[PBEsol] FeCo5 in P-6m2, No. 187, Ni dopant on a Co site (site 3 of 3), 20% Ni doping: density of states N(E) averaged over approximately EF ± 0.4 eV = 1.123 states/eV per atom, DOS spin polarization near EF = -38.50 %, M_tot per cell = 9.221 μ_B, largest atomic spin magnetic moment = 2.156 μ_B
[PBE] LaCu2Ge2 in I4/mmm, No. 139: density of states N(E) averaged over approximately EF ± 0.4 eV = 0.282 states/eV per atom
[LDA] SnGe9Si2 in P3m1: theoretical HOMO-LUMO gap = 0.000 eV
[SCAN] aluminum nitride(110) surface in Fm-3m, No. 225, 8.6 Å thin film: theoretical band gap = 1.44 eV [observed: bulk AlN (hexagonal, P63mc): band gap 6.0 eV]
[PBE] Mg3InGaO6 in R3m, No. 160, P dopant on an O site (site 3 of 6), sublattice concentration 1/18: theoretical widest DOS gap near the Fermi level EF = 1.282 eV, theoretical HOMO-LUMO gap = 0.000 eV
[HSE06@PBE] rutile germania(100) surface, 11.1 Å thin film: electron affinity (EA) = 5.94 eV
[PET-OMat-S (machine-learned potential)] ordered Cd0.5Zn0.5Se in P3m1, No. 156, neutral Zn interstitial, 32-atom cell, chemical potentials of the pure elements: E_form = 1.71 eV
[PBEsol] Ag2CdHgAs2S6 in P1: theoretical band gap = 1.23 eV
[PBEsol] CoNiSi2(010) surface in Pmc21, No. 26, 23.0 Å thin film: surface energy per unit area = 3.32 J m⁻²
[MACE-MPA-0 (machine-learned potential)] TaAsO in P21/c, No. 14: average volume per atom = 15.8 Å³/atom
[Stillinger-Weber (force field)] ordered Hg0.4Zn0.6Te0.5S0.1Se0.4 in Pm, No. 6: bulk elastic modulus = 59 GPa
[PW91] NbSi2C3 in P3m1, N substituting for C (next to 1 Nb and 3 Si), 1 in 12 (remark: doubtful: it includes the strain energy of another functional's geometry): substitutional energy = -1.47 eV
[r2SCAN] WSiC2 in R3m, No. 160: density of states N(E) averaged over approximately EF ± 0.4 eV = 0.387 states/eV per atom
[PW91] ordered Cs0.5Rb0.5Cl in P4/mmm, No. 123, S dopant on a Cl site, sublattice concentration 1/16: M_tot per cell = 1 μ_B, largest atomic spin magnetic moment = 0.815 μ_B
[PBEsol] InGaS3(010) surface in Cm, No. 8, 3.8 Å thin film: theoretical minimum direct band gap = 2.369 eV [observed: bulk InGaS3 (P61): band gap 2.73 eV (imaging spectroscopic ellipsometry)]
[PET-OMat-S+D3(BJ) (machine-learned potential)] alpha-vanadium(V) oxide in Pmmn, No. 59, two-dimensional (2D) nanosheet, layer count 2: cleavage energy = 0.45 J m⁻²